First-principles data

PET-OMat-S+D3(BJ) (machine-learned potential) gives titanium nitride bromide in R-3m (-0.75% equibiaxial strain in (0001)) a cell volume per atom of 15.8 Å3/atom. As measured, unstrained TiNBr (Pmmn) has a volume of 18.26 Å³/atom (diffraction).
LDA gives Sc2Se2Te in Immm (+1% biaxial strain in the (001) plane) a cell volume per atom of 25.4 Å3/atom.
PBEsol gives Ag2ZnSiS4 in Pc (-1.5% uniaxial strain along [010]) a cell volume per atom of 20.1 Å3/atom.
rVV10 gives C₆H₇FO₃ in P1 (external pressure of 1 GPa) a cell volume per atom of 7.7 Å3/atom. Measurements on C6H7FO3 (P1) at ambient pressure find a volume of 8.39 Å³/atom (150 K, diffraction).
r2SCAN gives Al₃Pt₂ in P6₃/mmc (external pressure of 6 GPa) a cell volume per atom of 16.3 Å3/atom.
r2SCAN gives Al₅SiS₄ in I4/m (remark: doubtful: this method may have relaxed the cell to another structure than the given one) a cell volume per atom of 18.5 Å3/atom.
HSEsol predicts that GaNi₂Ti in P4/mmm has a cell volume per atom of 12.4 Å3/atom. In experiments on GaNi2Ti (Fm-3m), the volume is 12.71 Å³/atom (diffraction).
HSE06+D3 gives scandium oxyiodide in C2/m (-1% equibiaxial strain in (100)) a cell volume per atom of 22.4 Å3/atom.
PBEsol gives tetragonal dimolybdenum boride in I4/mcm (-0.5% equibiaxial strain in (001)) a cell volume per atom of 11.9 Å3/atom. In the lab, unstrained Mo2B (I4/mcm) shows a volume of 12.15 Å³/atom (diffraction).
r2SCAN gives Al₅Fe in P-62m (AFM, alternating (10-10) planes) a cell volume per atom of 14.3 Å3/atom.
r2SCAN predicts that Cu₃Pt₄ in R3 (under uniaxial strain of -1.5% in the [1-100] direction) has a cell volume per atom of 13.8 Å3/atom.
r²SCAN+rVV10 predicts that Al₄NiCo₅Nb₂ in I4/mmm has a cell volume per atom of 12.1 Å3/atom.
SCAN gives NaCl-type zinc sulfide a cell volume per atom of 16.1 Å3/atom. Experimentally, ZnS (P63mc) has a volume of 19.81 Å³/atom (diffraction).
r²SCAN+D3(BJ) predicts that Ga₈TeSe₄S₃ in P3m1 has a cell volume per atom of 24.0 Å3/atom.
SevenNet-l3i5 (machine-learned potential) predicts that Rb2Sn2AsBi in P3m1 has a cell volume per atom of 38.6 Å3/atom.
PBEsol gives Ni₅B₂ in Cmmm (ferromagnetic) a cell volume per atom of 9.0 Å3/atom.
r2SCAN gives BaAg2CuF8 in I-4 (at 15 GPa) a cell volume per atom of 11.9 Å3/atom.
SevenNet-l3i5 (machine-learned potential) predicts that RuNi2Al3 in P4/mmm has a cell volume per atom of 12.7 Å3/atom.
SevenNet-0 (machine-learned potential) predicts that Mn₄Co₃Fe₂ in C2/m has a cell volume per atom of 10.6 Å3/atom.
HSE06 gives AuNb in P4/mmm (+1% equibiaxial strain in (001)) a cell volume per atom of 17.4 Å3/atom.
PBEsol predicts that Ti2VSi3 in Amm2 (-1% biaxial strain in the (010) plane) has a cell volume per atom of 13.5 Å3/atom.
PBEsol predicts that InZnAsS in R3m has a cell volume per atom of 24.0 Å3/atom.
MEAM (force field) gives AlPt₇ in Fm-3m a cell volume per atom of 14.8 Å3/atom.
HSE06 gives titanium monosilicide in Cmmm a cell volume per atom of 14.4 Å3/atom.